Calculated properties

crystal	symmetry	case	method	remark	result	experiment
cubic antiperovskite Ca3NBi	-	-	DFT (r2SCAN)	without LO-TO splitting	top zone-centre optical mode 310 cm⁻¹	-
ZnCuRh4O8	F-43m	(111) in-plane biaxial strain of -2.4%	DFT (PBE)	doubtful	out-of-plane strain ε⊥ for the (111) orientation 2.689 %	-
K3NaCrCl6	R-3m	external pressure of 8 GPa	DFT (r2SCAN)	-	a-axis length 11.74 Å; lattice parameter c 6.177 Å; ρ 2.735 g/cm^3; average nearest-neighbour interatomic distance 2.582 Å; minimum first-shell coordination distance d_min of Cl 2.464 Å; maximum first-shell bond length around chlorine 2.464 Å	-
LaMn4Al8	I4/mmm	-	PET-OMat-S (machine-learned potential)	-	formation energy from the elements -0.33 eV atom⁻¹	-
ordered Ba0.5Sr0.5HfO3	R3m	-	DFT (LDA)	-	orientationally averaged effective hole mass (harmonic average) 1.179 m0	-
ZrBeSi	P63/mmc	-	DFT (r2SCAN)	-	mean atomic volume 14.5 Å³ per atom	-
ordered Mg0.5Cd0.5SnO3	R3	-	SevenNet-0+D3(BJ) (machine-learned potential)	-	bulk modulus 141 GPa	-
WAs	I41md	-	DFT (LDA)	-	average DOS within approximately ±0.2 eV of the Fermi level 0.621 states/eV per atom; mean Fermi velocity ⟨vF⟩ 4.135 10⁵ m/s; Hill shear modulus 90.12 GPa; VRH-averaged elastic modulus E 239.2 GPa; elastic stiffness c11 345.9 GPa; elastic stiffness c12 206.4 GPa	-
ZrS2	Pca21	-0.75% uniaxial strain along [100]	DFT (PBEsol)	-	maximum first-shell bond length around zirconium 2.677 Å; mean transverse strain ε_trans 0.272 %	-
LiH	Fm-3m	-	SCAN	-	calculated minimum direct band gap 3.595 eV	-
tetradymite-type Sb2SeTe2	R-3m	ε_[11-20] = +0.75%, uniaxial	r2SCAN+D3(BJ)	-	calculated band-gap energy 0.00 eV	unstrained Sb2SeTe2 (R-3m): band gap 0.34 eV (296 K, optical transmission)
ordered Cd0.25Zn0.75Te	Cm	under biaxial strain of -2.25% in the (001) plane, other dimensions fixed	PET-OMat-S (machine-learned potential)	-	strain energy Es 9.588 meV/atom; average in-plane stress (σxx + σyy)/2 (tensile > 0) -2.293 GPa	-
WRe3Se3Te5	P3m1	-	rev-vdW-DF2	-	total magnetic moment per atom 0.04 μB per atom	-
BaHfAl4	F-43m	under biaxial strain of +2% in the (111) plane, other dimensions fixed	DFT (PBEsol)	-	average DOS within approximately ±0.2 eV of the Fermi level 0.744 states/eV per atom	-
Ru2Rh	C2/c	-	DFT (r2SCAN)	-	calculated band-gap energy 0.00 eV	-
zinc-blende GaN	F-43m	+0.8% uniaxial strain along [001]	DFT (LDA)	-	mean atomic volume 11.3 Å³ per atom	unstrained GaN (P63mc): volume 11.52 Å³/atom (diffraction)
NiSi	Pmmn	+1.5% biaxial strain in the (001) plane, other dimensions held	DFT (PBE)	without LO-TO splitting	top zone-centre optical mode 390 cm⁻¹	NiSi (Pnma): highest zone-centre phonon 398 cm⁻¹ (film, Raman scattering at room temperature)
Bi3SbTe6	R3m	(001) in-plane biaxial strain of -0.5%	PET-OMat-S+D3(BJ) (machine-learned potential)	-	strain energy Es 0.257 meV/atom; average in-plane stress (σxx + σyy)/2 (tensile > 0) -0.239 GPa	-
Mg2SnGeO6	R3	+1% biaxial strain in the (0001) plane	MACE-MPA-0 (machine-learned potential)	-	strain energy Es 2.490 meV/atom; average in-plane stress (σxx + σyy)/2 (tensile > 0) 3.624 GPa	-
zinc-blende BP	-	ε_[111] = -1.5%, uniaxial	DFT (PBEsol)	without LO-TO splitting	top zone-centre optical mode 831 cm⁻¹	unstrained BP (zinc blende, F-43m): highest zone-centre phonon 794 cm⁻¹ (300 K, Raman scattering)
TiNbCu2	P4mm	-	DFT (r2SCAN)	-	average DOS within approximately ±0.2 eV of the Fermi level 0.465 states/eV per atom; mean Fermi velocity ⟨vF⟩ 3.833 10⁵ m/s	-
Ga3Al3As5Bi	P3m1	-	GFN1-xTB (tight binding)	-	mean atomic volume 25.1 Å³ per atom	-
Ba2ZrNbO6	P4/mmm	-1.5% uniaxial strain along [001]	revPBE	-	mean atomic volume 14.7 Å³ per atom	-
Mg2Zn3O5	R3m	-	DFT (PBE)	-	calculated band-gap energy 1.34 eV	Zn0.6Mg0.4O (alloy, wurtzite, P63mc): optical gap 4.35 eV (film, 298 K, direct-gap plot, excitonic edge, barrier layer, optical transmittance)